DFT results

Crystal; Symmetry; Case; Theory; Result; expt.
Ag (silver); #225; (001) in-plane biaxial strain of -0.75%; PBEsol; "density of electronic states g(E) within roughly 0.2 eV on either side of the Fermi level 0.262 states/eV per atom; avg. Fermi velocity vF 14.20 10⁵ m/s; free-carrier plasma energy averaged over all directions 9.199 eV; ωp (basal plane) 9.196 eV; intraband plasma frequency ωp (E ∥ c) 9.204 eV; mean ρ0 × λ over crystal directions 8.365 10⁻¹⁶ Ω m²"; unstrained Ag (Fm-3m): plasma energy 9.01 eV, plasma energy 9.01 eV (Drude fit by eye to infrared optical constants), plasma energy 9.01 eV (from infrared optical properties)
fcc platinum; -; (001) in-plane biaxial strain of +1.2%; PBE; "density of electronic states g(E) within roughly 0.2 eV on either side of the Fermi level 1.883 states/eV per atom; avg. Fermi velocity vF 4.082 10⁵ m/s; ΔE vs. the undeformed cell 3.350 meV atom⁻¹; average in-plane normal stress (+ tensile, − compressive) 2.582 GPa"; -
zinc-blende cadmium telluride; -; -; LAK; computed VBM–CBM gap 1.1 eV; band gap 1.5 eV (zinc blende)
ZnO (zinc oxide); #216; -; PBEsol; "single-crystal elastic constant C44 64.17 GPa; ν (Hill average) 0.375; longitudinal wave velocity of the polycrystalline aggregate 5.889 km/s; polycrystalline transverse sound velocity 2.633 km/s; elastic Debye temperature θD 388.0 K"; "ZnO (P63mc): longitudinal speed of sound 5.96 km/s (Voigt-Reuss-Hill average of measured elastic constants), transverse speed of sound 3 km/s; ZnO (wurtzite, P63mc): Poisson's ratio 0.35 (single crystal, average computed from measured stiffnesses), Debye temperature 400 K (300 K)"
tin lead telluride (Sn3PbTe4); #221; -; WC; PbTe–SnTe mixing energy (Fm-3m endmembers as reference) 4.650 meV atom⁻¹; -
beryllium zinc sulfide (BeZnS2); #156; (0001) in-plane biaxial strain of -3%; GW (G₀W₀@PBE); computed VBM–CBM gap 4.0 eV; -
rock-salt CaTe; Fm-3m; -; LDA; hole effective mass (harmonic mean over directions) 0.285 m_e; -
B2 LuAu; Pm-3m; -; PET-MAD-S 1.6 (machine-learned potential); "polycrystalline shear modulus in the Voigt-Reuss-Hill approximation 30.66 GPa; E_Hill 83.02 GPa; single-crystal elastic constant C11 130.0 GPa; single-crystal elastic constant C12 77.15 GPa; single-crystal elastic constant C44 33.84 GPa; ν (Hill average) 0.354"; -